DFT results

We ran PBEsol on CuZnInSe3 (Cm) and found that its bulk modulus B$_0$ is 63 GPa. When Ir$_3$Au (#139) (on the lattice of Ir3Rh) is calculated with PBEsol, the theoretical band-gap energy is 0.00 eV. We ran B3PW91 on C$_{22}$H$_{12}$S$_2$ (#4) and found that its theoretical band-gap energy is 2.56 eV. We ran PET-OMAD-S (machine-learned potential) on monoclinic AlBi3Mo4N12 (C2) and found that its bulk modulus B$_0$ is 91 GPa. We ran SCAN+rVV10 on gamma-TiAl and found that its atomic volume is 16.0 Å^3/atom. When KPrCdSe$_3$ (#63) is calculated with MACE-MPA-0 (machine-learned potential), the bulk modulus B$_0$ is 22 GPa. When hexagonal BN (-1.5% biaxial strain in the (0001) plane) is calculated with MS2 (remark: doubtful), the directional harmonic mean hole mass ⟨1/m$_h$*⟩⁻¹ is 0.978 m_0. We ran r2SCAN on EuCo$_4$P$_3$ (#123) (-2% biaxial strain in the (001) plane) and found that its theoretical band-gap energy is 0.00 eV. We ran r2SCAN on ZrNbSiGe (Pmmm) (+1% biaxial strain in the (100) plane, other dimensions held) and found that its electronic density of states near the Fermi level (within about 0.2 eV) is 0.542 states/eV per atom, its average electron speed at the Fermi level is 5.587 10⁵ m/s, its energy relative to the unstrained structure is 2.928 meV per atom and its mean biaxial stress (tension positive) is 2.807 GPa. When FeCo4Pt (P6/mmm) (+3% shear strain between [0001] and [11-20]) is calculated with PBEsol, the theoretical band-gap energy is 0.00 eV. We ran HSE06 on Ge$_4$SeF$_6$ (#146) and found that its theoretical band-gap energy is 3.38 eV. When Sn$_7$Ge$_7$Si$_2$ (#156) (-1% biaxial strain in the (10-10) plane) is calculated with PBEsol, the energy relative to the unstrained structure is 2.279 meV per atom and the mean biaxial stress (tension positive) is -1.240 GPa. In the lab, MnPt (P4/mmm) shows a volume of 13.79 Å³/atom (diffraction). We ran PBEsol on MnPt (P4/mmm) and found that its atomic volume is 13.9 Å^3/atom. We ran SCAN on RbFeO$_6$I (#149) and found that its highest spin magnetic moment among all atomic sites is 1.689 μ_B. We ran r2SCAN on Co$_2$CuAl (#123) (remark: doubtful: it relaxed to a cell whose proportions differ from the given one's by over 8%) and found that its atomic volume is 11.7 Å^3/atom. We ran PBEsol on TiV$_2$NiSi$_2$ (#166) (-4.5% biaxial strain in the (0001) plane) and found that its energy relative to the unstrained structure is 25.97 meV per atom and its mean biaxial stress (tension positive) is -4.971 GPa. When C$_3$I$_3$N$_3$ (#167) (at 3 GPa) is calculated with rVV10, the theoretical band-gap energy is 1.96 eV. When rhombohedral BiFeO$_3$ (+2% biaxial strain in the (11-20) plane, other dimensions held) is calculated with r2SCAN, the theoretical band-gap energy is 1.96 eV. When ScCuAl4Ge2 (R-3m) is calculated with r²SCAN+SOC, the theoretical band-gap energy is 0.00 eV. When AgInSe2 (I-42d) is measured, the refractive index is 2.62 (chalcopyrite, at 10600 nm). We ran r2SCAN on tetragonal AgInSe$_2$ and found that its photon energy at which the absorption coefficient reaches 10 μm⁻¹ is 1.976 eV, its reflectivity R(λ = 589 nm) is 26.99 %, its n(589 nm) is 3.055, its imaginary part of the refractive index at 589 nm is 0.543, its n(193 nm) is 2.117 and its imaginary part of the refractive index at 193 nm is 2.012. We ran HSE06 on Sr$_2$PdPt$_5$Al$_4$ (#65) and found that its atomic volume is 18.2 Å^3/atom. When Cd$_4$Pd$_2$GaAl (#187) is calculated with r2SCAN, the electronic density of states near the Fermi level (within about 0.2 eV) is 0.214 states/eV per atom. We ran LDA on Mo$_2$TiS$_2$Se$_4$ (#164) and found that its theoretical band-gap energy is 0.00 eV. When MgErCu$_2$ (#225) is calculated with PBEsol (remark: not the ground state), the net spin moment is 0.65 μB/atom. We ran r²SCAN+D3(BJ) on Ti$_2$VS$_2$Se$_4$ (#156) and found that its a-axis length is 3.384 Å, its c-axis lattice parameter is 19.14 Å, its crystallographic density D$_x$ is 4.608 g/cm3 and its mean nearest-neighbour distance is 2.499 Å. When ZrW$_2$SeS$_5$ (#8) is calculated with r²SCAN+rVV10, the electronic density of states near the Fermi level (within about 0.2 eV) is 0.580 states/eV per atom. We ran WC on Ta$_2$Nb$_2$CN (#156) and found that its electronic density of states near the Fermi level (within about 0.2 eV) is 0.397 states/eV per atom. When Pt12FeNi2 (I4/m) is calculated with PBEsol, the atomic volume is 14.3 Å^3/atom. We ran PBEsol on FePt$_3$Ni$_8$ (#10) (-1.5% biaxial strain in the (100) plane) and found that its first-shell Pt bond distance (max.) is 2.580 Å and its ε$_⊥$ (normal to the (100) plane) is 1.552 %. We ran r2SCAN on InGa3Al2As2Sb4 (P1) and found that its theoretical lowest direct band-gap energy E$_{dir}$ is 0.667 eV. We ran PBEsol+U on CsPrS$_2$ (#166) and found that its theoretical band-gap energy is 2.06 eV. We ran PBEsol on MnPt$_3$Ni$_4$ (#123) (-0.5% biaxial strain in the (001) plane) (remark: not the ground state) and found that its a-axis length is 2.671 Å, its c-axis lattice parameter is 14.02 Å, its crystallographic density D$_x$ is 14.52 g/cm3, its mean nearest-neighbour distance is 2.556 Å, its shortest bond length from Pt to its first coordination sphere is 2.598 Å and its first-shell Pt bond distance (max.) is 2.671 Å.